We ran AM05 on B8 baria (under biaxial strain of -2% in the (10-10) plane) (remark: without LO-TO splitting) and found that its ω_max(Γ) is 438 1/cm. When unstrained BaO (Fm-3m) is measured, the highest zone-centre phonon is 146 cm⁻¹ (infrared TO mode).
When Bi1 In2 La1 Te4 in P2/m, monoclinic is calculated with PBEsol, the bulk modulus is 32 GPa.
When Ni3 Ti5 in P4/mmm, tetragonal is calculated with MACE-MPA-0 (machine-learned potential) (remark: without LO-TO splitting), the ω_max(Γ) is 288 1/cm.
We ran PET-MAD-S 1.6 (machine-learned potential) on Ga1 In4 Sc6 Sn1 in I4/mmm, tetragonal and found that its shear modulus (VRH average) is 36.74 GPa, its VRH-averaged elastic modulus E is 91.62 GPa, its maximum zone-centre vibrational frequency of the computational cell is 241.7 1/cm, its formation energy referenced to the P4/mmm phases of Sc3In2Ga and Sc3In2Sn is -0.550 meV atom⁻¹, its VRH Poisson's ratio is 0.247 and its polycrystalline P-wave velocity is 4.314 km s⁻¹.
We ran HSE06 on ilmenite-type ZnSnO3 in R-3 (+2.4% uniaxial strain along [0001]) and found that its calculated direct gap Eg,dir is 3.426 eV, its energy relative to the unstrained structure is 3.758 meV atom⁻¹ and its uniaxial stress (+ tensile, − compressive) is 4.409 GPa. In experiments on unstrained ZnSnO3 (R-3), the optical gap is 3.7 eV (at an unstated temperature, by optical absorption).
We ran HSE06 on Ga3 Pd2 Sc3 Si1 in P-62m, hexagonal and found that its enthalpy of formation is -0.86 eV per atom.
We ran MACE-MPA-0 (machine-learned potential) on Co2PdSn4 in R-3m (+1.5% biaxial strain in the (0001) plane) and found that its energy relative to the unstrained structure is 3.833 meV atom⁻¹ and its direction-averaged in-plane stress σip (positive for tension) is 2.093 GPa.
We ran LDA on Bi2 In1 Tl1 in I-42d, tetragonal and found that its volume per atom is 37.7 Å^3/atom.
When As1 Ir1 Te1 in Pmn21, orthorhombic (under biaxial strain of -1% in the (100) plane) is calculated with HSE06, the volume per atom is 20.1 Å^3/atom.
When Ag1 I6 Sr1 in P-1, triclinic is calculated with rev-vdW-DF2, the calculated energy gap is 0.00 eV.
We ran HSEsol+SOC on diindium sulfide (In2S) in P-3m1, trigonal and found that its frequency of the lowest Γ-point optical mode (negative values denote imaginary frequencies) is 80.39 1/cm.
We ran MACE-MPA-0 (machine-learned potential) on Cd3 Co1 Ni2 Pt6 in C2/m, monoclinic (remark: without LO-TO splitting) and found that its ω_max(Γ) is 215 1/cm.
We ran evGW0@r²SCAN on B3 K1 S5 in P1, triclinic (uniaxial strain ε = -2.4% along [010]) and found that its calculated direct gap Eg,dir is 4.594 eV.
When trigermanium tetranitride (Ge3N4) in I-43d, cubic is calculated with r²SCAN+D3(BJ), the enthalpy of formation is -0.16 eV per atom. Measurements on Ge3N4 (phase not stated) find a formation enthalpy of -15.1 kcal/mol (298 K).
When O4 Sn1 Ti1 in I41md, tetragonal is calculated with N12-SX, the volume per atom is 11.2 Å^3/atom.
We ran HSE06 on Si1 Ta1 in Pnma, orthorhombic (uniaxial strain ε = -1% along [001]) and found that its calculated energy gap is 0.00 eV.